According to GGA-PBEsol, N replacing S in cubic CdS (space group F-43m) (1 in 16) has a calculated widest DOS gap near the Fermi level EF of 0.881 eV and a calculated ε(lowest unoccupied) − ε(highest occupied) of 0.000 eV. In the lab, undoped CdS (F-43m) shows a band gap of 2.5 eV. At the GGA-PBE level, a neutral Se vacancy (site 1 of 5) in TeSe5 (space group P1) (30-atom cell) shows a calculated widest DOS gap near the Fermi level EF of 0.340 eV and a calculated ε(lowest unoccupied) − ε(highest occupied) of 0.000 eV. According to mBJ, Li2TaSbO6 (space group R3) has a calculated widest DOS gap near the Fermi level EF of 4.467 eV and a calculated ε(lowest unoccupied) − ε(highest occupied) of 4.467 eV. At the HSE06@PBE level, a neutral O vacancy (site 3 of 4) in Ba2SrHf3O9 (space group P2/m) (30-atom cell) shows a calculated widest DOS gap near the Fermi level EF of 3.471 eV and a calculated ε(lowest unoccupied) − ε(highest occupied) of 1.264 eV. At the DFT-LDA level, a neutral Mg vacancy (site 1 of 2) in Mg4ZnO5 (space group R-3m) (40-atom cell) shows a calculated widest DOS gap near the Fermi level EF of 3.119 eV and a calculated ε(lowest unoccupied) − ε(highest occupied) of 0.000 eV. According to PBE+D3(BJ), ε-GaSe (under +1% of biaxial strain in the (0001) plane) has a calculated widest DOS gap near the Fermi level EF of 0.561 eV and a calculated ε(lowest unoccupied) − ε(highest occupied) of 0.561 eV. In experiments on unstrained GaSe (layered bulk, P-6m2), the band gap is 2.1 eV (photoluminescence). At the GGA-PBEsol level, a neutral Si vacancy (site 4 of 5) in GeSi5N8 (space group Pm) (28-atom cell) (remark: doubtful: the cell isn't fully relaxed) shows a calculated widest DOS gap near the Fermi level EF of 3.259 eV and a calculated ε(lowest unoccupied) − ε(highest occupied) of 0.000 eV. At the GGA-PBE level, GeSe2 (space group Fdd2) shows a calculated widest DOS gap near the Fermi level EF of 1.440 eV and a calculated ε(lowest unoccupied) − ε(highest occupied) of 1.440 eV. Measurements on GeSe2 (amorphous, glass) find an optical gap of 2.24 eV (approximate).